Calculated properties

DFT-LDA run on Zr2InTe3 (zirconium indium telluride) in No. 164 finished: average volume per atom = 26.9 Å3/atom
DFT (PBEsol) run on CsCl-type RuSi, +2% (001) biaxial strain finished: average volume per atom = 12.8 Å3/atom
MACE-MPA-0+D3(BJ) (machine-learned potential) run on ordered Hf0.25Zr0.75O2 in No. 6, -1.2% (001) biaxial strain finished: average volume per atom = 11.9 Å3/atom
Stillinger-Weber (force field) run on Zn2Hg2S3Te in No. 156 finished: average volume per atom = 24.2 Å3/atom
DFT (PBE) run on La2Ba2CuO6 in I4/mmm finished: average volume per atom = 17.5 Å3/atom
r2SCAN+D3(BJ) run on NbMo3S8 in Pmm2 finished: average volume per atom = 18.2 Å3/atom
DFT (PBEsol) run on Ru3NiSi4 (ruthenium nickel silicide) in No. 6, -1.2% (100) biaxial strain finished: average volume per atom = 12.8 Å3/atom
SevenNet-0 (machine-learned potential) run on ordered Cd0.5Zn0.5O in No. 156, -1.5% (0001) biaxial strain finished: average volume per atom = 14.4 Å3/atom
r2SCAN+SOC run on AsCu3 in No. 221 finished: average volume per atom = 12.7 Å3/atom [measured: AsCu3 (P-3c1): volume = 13.48 Å³/atom (diffraction)]
optB88-vdW run on CaPd2P2 (calcium palladium phosphide) in No. 139 finished: average volume per atom = 17.2 Å3/atom
rev-vdW-DF2 run on ordered Sn0.75Ge0.25Se in No. 6, -1% (001) biaxial strain finished: average volume per atom = 25.9 Å3/atom
DFT (PBE) run on TaTi3Si4 (tantalum titanium silicide) in No. 47, +0.8% (001) biaxial strain finished: average volume per atom = 15.2 Å3/atom
DFT (PBEsol) run on HfZrTi2O8 (hafnium zirconium titanium oxide) in No. 12, +0.5% (100) biaxial strain finished: average volume per atom = 11.5 Å3/atom
r2SCAN meta-GGA run on benitoite (TiBaSi3O9), +0.5% (10-10) biaxial strain finished: average volume per atom = 13.5 Å3/atom [measured: unstrained TiBaSi3O9 (P-6c2): volume = 13.31 Å³/atom (diffraction)]
MACE-MPA-0+D3(BJ) (machine-learned potential) run on Ba4KSb3O in No. 140 finished: average volume per atom = 34.6 Å3/atom
rigid-ion Morse (force field) run on Mg2ZrSnO6 in I4/m finished: average volume per atom = 12.4 Å3/atom
SevenNet-l3i5 (machine-learned potential) run on SrCaTi2O6 (strontium calcium titanium oxide) in No. 65, -1% (001) biaxial strain finished: average volume per atom = 11.8 Å3/atom
DFT (PBE) run on Al2SnWO8 (aluminum tin tungsten oxide) in No. 8 finished: average volume per atom = 12.2 Å3/atom
PET-MAD-S 1.6 (machine-learned potential) run on LiAg3Pd2H4 (lithium silver palladium hydride) in No. 38, -1% strain applied along the [100] axis finished: average volume per atom = 11.1 Å3/atom
PBE+D3(BJ) run on AsGaSe2Te in No. 160 finished: average volume per atom = 23.5 Å3/atom
DFT (PBEsol) run on CuBiS2 (copper bismuth sulfide) in No. 156, 2 GPa finished: average volume per atom = 21.8 Å3/atom [measured: CuBiS2 (Pnma) at ambient pressure: volume = 21.85 Å³/atom (diffraction)]
DFT (PBEsol) run on ordered In0.75Ga0.25N in No. 156 finished: average volume per atom = 14.5 Å3/atom
DFT (PBE) run on TiTaRuPt in Pmmm finished: average volume per atom = 15.7 Å3/atom
PET-OMat-S (machine-learned potential) run on MoSc2N2O2 in No. 187 finished: average volume per atom = 12.4 Å3/atom